## LuHOSe (space group P21/m)
r²SCAN+D3(BJ) results
volume: 15.6 Å³/atom

## RbHCl2 (space group I4/mcm)
PET-OMat-S+D3(BJ) (machine-learned potential) results
volume: 26.1 Å³/atom

## Nb2ZrN (space group P4/nmm)
DFT (r2SCAN) results
volume: 15.4 Å³/atom

## W3TaSi8 (space group Pmmm)
HSE12s results
volume: 13.5 Å³/atom

## VPt3 (space group Fmmm)
TM results
volume: 14.5 Å³/atom
experiment: VPt3 (Pm-3m): volume = 14.49 Å³/atom (diffraction)

## Te2Se (space group R3m)
rev-vdW-DF2 results
volume: 30.6 Å³/atom

## zincblende mercuric telluride
SOGGA results
volume: 34.1 Å³/atom
experiment: volume = 33.85 Å³/atom (diffraction)

## AlCoNiTi (space group F-43m)
hybrid DFT (HSE06) results
remark: doubtful: a missing or small moment may come from starting with too little spin, or none
volume: 12.2 Å³/atom

## POFCl2 (space group P21/c), at 2 GPa
r²SCAN+D4 results
volume: 18.6 Å³/atom

## Zr3Y (space group P4/mmm)
AM05 results
volume: 24.2 Å³/atom

## RbKS (space group F-43m)
PET-OMat-S (machine-learned potential) results
volume: 37.5 Å³/atom

## Au2BaB2 (space group I4/mmm)
DFT-PBEsol results
volume: 19.1 Å³/atom

## LaBrI2 (space group Cmcm), under biaxial strain of -1.5% in the (010) plane
HSE06+D3 results
volume: 37.4 Å³/atom

## SnCa3Sr3S8 (space group R-3m)
r²SCAN+D3(BJ)-ATM results
volume: 25.9 Å³/atom

## AlGaBSbP2 (space group C2)
MACE-MPA-0 (machine-learned potential) results
volume: 19.9 Å³/atom

## ZnLiCl3 (space group Cmc21)
rVV10 results
volume: 21.8 Å³/atom

## Mo5Ti (space group P2/m)
HSE03 results
volume: 15.4 Å³/atom

## Ni3La2Ge (space group P-6m2), under biaxial strain of +0.5% in the (0001) plane
MACE-MPA-0 (machine-learned potential) results
volume: 20.4 Å³/atom

## Rh3Ta (space group P63/mmc)
DFT (r2SCAN) results
volume: 14.4 Å³/atom
experiment: Rh3Ta (Pm-3m): volume = 14.38 Å³/atom (diffraction)

## HgCdTe2 (space group P-4m2), SL with (m, n) = (3, 3)
DFT (r2SCAN) results
volume: 35.4 Å³/atom

## Au2InSb (space group R-3m), +2.4% uniaxial deformation along [1-100]
hybrid DFT (HSE06) results
volume: 22.9 Å³/atom

## HgPb3S4 (space group P4/mmm)
DFT-PBEsol results
volume: 24.4 Å³/atom

## Nb2WZrN4 (space group P3m1)
OFR2 results
volume: 10.7 Å³/atom

## K2PBr5 (space group I4mm)
DFT (r2SCAN) results
volume: 33.8 Å³/atom

## MnNi (space group Pmmn)
DFT (r2SCAN) results
volume: 10.3 Å³/atom
experiment: MnNi (P4/mmm): volume = 11.89 Å³/atom (diffraction)

## Zn3AuSc3Si2 (space group P-62m)
BEEF-vdW results
volume: 17.4 Å³/atom

## W2SO5 (space group P4mm)
DFT (r2SCAN) results
volume: 18.0 Å³/atom

## SnPbSSe (space group Cm)
DFT (LDA) results
volume: 24.9 Å³/atom

## Sn2CdMg2Te5 (space group R3m)
DFT (LDA) results
volume: 36.0 Å³/atom

## CuPS (space group Pnma)
DFT (r2SCAN) results
volume: 17.3 Å³/atom

## AuOs2Sc3 (space group P4/mmm)
PET-OMAD-S (machine-learned potential) results
volume: 16.9 Å³/atom

## Zn7Se5Te2 (space group R3m)
DFT (r2SCAN) results
volume: 24.4 Å³/atom